Computed values

| Crystal | Symmetry | Case | Method | Remark | Result | experiment |
|---|---|---|---|---|---|---|
| C8H5ClN2O6 | P-1 | - | DFT-LDA | - | calculated Eg (direct) 2.437 eV | - |
| rhombohedral Zn3Cd2Se3Te2 | #160 | - | DFT (PBEsol) | - | formation energy from the elements -0.48 eV/atom | - |
| triclinic Ta2NiCl12 | #2 | -1.2% [100] uniaxial strain | r2SCAN+rVV10 | - | unit cell dimension a 5.943 Å; cell length b 6.489 Å; length of lattice vector c 10.62 Å; mass per unit volume 4.037 g/cm3; ⟨dNN⟩ 2.334 Å; shortest Ta nearest-neighbour distance 2.261 Å | - |
| CaVMnP2 | I-4m2 | - | PET-OMat-S (machine-learned potential) | without LO-TO splitting | maximum zone-center phonon frequency (no LO-TO splitting) 378 1/cm | - |
| tetragonal RhTi | - | -3% [001] uniaxial strain | TM | - | mean Fermi speed 3.347 10⁵ m/s; uniaxial stress (+ tensile, − compressive) -2.666 GPa | - |
| monoclinic TaW2ZrC4 | #12 | - | r2SCAN meta-GGA | - | calculated bandgap 0.00 eV | - |
| hexagonal Al3Pt2 | #194 | - | DFT (PBEsol) | - | formation energy from the elements -0.80 eV/atom | Al3Pt2 (P-3m1): formation enthalpy -475 kJ/mol, or -0.9846 eV/atom (quoted from the de Boer and Pretorius compilations) |
| tetragonal Fe5B2Si | #140 | uniaxial ε_[100] = +2.4%, ε⊥ = 0 | MACE-MPA-0 (machine-learned potential) | - | energy relative to the unstrained structure 5.332 meV per atom; uniaxial stress (+ tensile, − compressive) 7.190 GPa | - |